First-principles data

Crystal	Space group	Case	Functional	Calculated band gap [eV]	expt.
Hf₂Ni₃CuAl₂	P3m1	-	DFT (LDA)	0.00	-
Au₃CuIn	Pmmn	-	DFT-HSE06	0.00	-
RaPbTeO₆	P312	(11-20) face, 5.5 Å slab	HSE12s	3.65	-
Sc₂Co₃Al	-	(10-10) thin film, ≈9-Å-thick layer with the outermost Co substituted by Fe, indices in the ordered crystal's lattice basis	DFT (LDA)	0.00	-
Na₅BrI₄	I4/mmm	(110) face, 12.7 Å slab	optPBE-vdW	3.71	-
In₃GaAl₆As₆Sb₄	C2	-	DFT-HSE06	1.39	-
monoclinic wolframite scandium niobate	-	(010) face, 17.0 Å slab	mBEEF	4.09	ScNbO4 (P2/c): optical gap = 4.8 eV (from a fit with excitons, not a Tauc plot, at room temperature, by diffuse reflectance, on a powder)
Pd2AgGa	-	(110) film, about 8 Å thick, with Cd for the outermost Ag	DFT-HSE06	0.00	-